Calculated properties

| crystal | symmetry | system | theory | remark | V/N [Å3/atom] | experiment |
|---|---|---|---|---|---|---|
| MgTe3Zn2 | #156 | - | MACE-MPA-0 (machine-learned potential) | - | 31 | - |
| L10 platinum manganese | - | - | DFT-PBEsol | - | 14 | volume 13.79 Å³/atom (diffraction) |
| BaHg | #221 | +1% biaxial strain in the (001) plane | PBE+D4 | - | 36 | - |
| CdPbS2 | #156 | - | DFT (LDA) | - | 24 | - |
| zinc selenide (ZnSe) | - | +0.5% biaxial strain in the (001) plane | DFT-PBE | - | 24 | unstrained ZnSe (F-43m): volume 22.76 Å³/atom (diffraction) |
| Co2Pd | #164 | - | MEAM (force field) | - | 12 | - |
| 2H AlCu3 martensite | - | - | DFT-PBEsol | - | 12 | - |
| HfO6Pb2Sn | #99 | - | DFT-PBEsol | - | 14 | - |
| AlAs6Ga3In2 | #8 | - | DFT-PBEsol | - | 24 | - |
| BaTiO3 | Amm2 | -4.5% biaxial strain in the (010) plane | rigid-ion Morse (force field) | doubtful | 12 | unstrained BaTiO3 (Amm2): volume 12.87 Å³/atom (diffraction) |
| ordered Ge0.5Si0.5O2 | #5 | - | DFT-PBE | - | 16 | - |
| TaRuP2 | Pmm2 | - | DFT-PBEsol | - | 14 | - |
| CaGe2Pd2 | #139 | - | DFT-PBE | - | 19 | - |
| Ba2TiSnO6 | P4/mmm | -2% biaxial strain in the (001) plane | DFT-PBE | - | 14 | - |
| ordered Y3Sc0.5In0.5N4 | #166 | - | SevenNet-0+D3(BJ) (machine-learned potential) | - | 14 | - |
| AsGaInN | #156 | -1% biaxial strain in the (0001) plane | DFT-PBEsol | - | 19 | - |